compound; space group; method; volume per atom [Å3/atom]; measured
Hf4PtCo; P4/mmm, #123; r²SCAN; 18.6; -
Si; P21/m, #11; r²SCAN; 20.8; Si (Fd-3m): volume = 20.02 Å³/atom (300 K, diffraction)